Simulation summary

Zn$_{3}$Cu (Pmmm) by PET-OMAD-S (machine-learned potential) => formation energy -0.1 eV/atom; vs expt.: Zn3Cu (phase not stated): formation enthalpy = -30.1 kJ/mol, or -0.0781 eV/atom (298 K)
BaCaW2O8 (I-4) by DFT-PBEsol (remark: doubtful) => hole mass (harmonic mean over directions) 2.349 m_e
PbO2 (I41/amd) by DFT (r2SCAN) => volume 16 Å³/atom; vs expt.: PbO2 (P42/mnm): volume = 13.88 Å³/atom (diffraction)
ordered Mg$_{0.5}$Zn$_{0.5}$S (Pmc2$_{1}$) by DFT (LDA) => volume 21 Å³/atom
InAl3Ga2N6 (Cm), +3% biaxial strain in the (001) plane by HSEsol => computed smallest direct gap 3.222 eV
RbNaSn2Cl6 (R3), on the lattice of KNaSn2Cl6 by SG4 (remark: doubtful) => mean electronic relative permittivity 3.305, long-wavelength refractive index (mean over directions) 1.818, birefringence (extraordinary less ordinary index) -0.022
SrZnGa2O5 (C2) by SevenNet-0+D3(BJ) (machine-learned potential) (remark: without LO-TO splitting) => highest zone-center phonon frequency 734 cm-1
TiFeO$_{3}$ (R3c) by hybrid DFT (HSE06) => net magnetic moment 0.0 μB/atom
Be$_{2}$Hg$_{2}$STe$_{3}$ (Pmm2) by DFT-PBEsol (remark: without LO-TO splitting) => highest zone-center phonon frequency 485 cm-1
RbCdF$_{2}$Cl (P4mm) by DFT (r2SCAN) => volume 23 Å³/atom
MgZnSSe (Pmm2) by DFT (r2SCAN) (remark: without LO-TO splitting) => highest zone-center phonon frequency 345 cm-1
LiHfPtAl (F$\bar{4}$3m), at the lattice parameters of LiHfPtIn by hybrid DFT (HSE06) => computed band gap 1.5 eV
CdBr3 (C2) by PET-OMAD-S (machine-learned potential) => volume 36 Å³/atom
In$_{3}$GaP$_{2}$Sb$_{2}$ (C2/m) by DFT-PBEsol => volume 23 Å³/atom
YLuPSbO$_{8}$ (I$\bar{4}$m2) by DFT-PBEsol => elastic constant C13 96.47 GPa, elastic constant C33 311.9 GPa, elastic constant C44 44.59 GPa, Poisson's ratio (Hill average) 0.336, longitudinal speed of sound in a polycrystal 6.022 km/s, transverse speed of sound in a polycrystal 2.992 km/s
CoAl (cobalt monoaluminide) (P4/mmm) by DFT-PBEsol (remark: doubtful) => Drude plasma energy (along c) 4.037 eV
BaCa3S4 (P4/mmm), at 2 GPa by DFT-PBEsol (remark: without LO-TO splitting) => highest zone-center phonon frequency 298 cm-1
Zr$_{3}$N$_{2}$ (R$\bar{3}$c) by optB86b-vdW => density of states within about 0.2 eV of the Fermi level 0.445 states/eV per atom
Si$_{7}$C (Pmm2), -2.4% strain applied along the [010] axis by PET-MAD-S 1.6 (machine-learned potential) => energy relative to the unstrained cell 6.107 meV/atom, uniaxial stress, positive in tension -4.628 GPa
MoPt (Pmma) by DFT (r2SCAN) => lattice constant a 4.476 Å, lattice constant b 2.730 Å, lattice constant c 4.951 Å, density 15.97 g/cm³, mean distance to the nearest neighbour 2.730 Å; vs expt.: a = 4.475, b = 2.729, c = 4.914 Å (on the paper's own axes); MoPt (phase not stated): density = 15.7 g/cm³ (approximate)
Ba$_{4}$SnP (P4/mmm) by DFT-PBEsol => volume 41 Å³/atom
Ruddlesden-Popper Ba2SnO4 (I4/mmm), -1% uniaxial strain along [001] by hybrid DFT (HSE06) => computed band gap 4.5 eV
Pb$_{4}$S$_{2}$SeTe (R3m) by DFT (r2SCAN) (remark: doubtful) => hole mass (harmonic mean over directions) 0.126 m_e
TiCoIrSn (I$\bar{4}$m2) by DFT-PBEsol => computed band gap 0.0 eV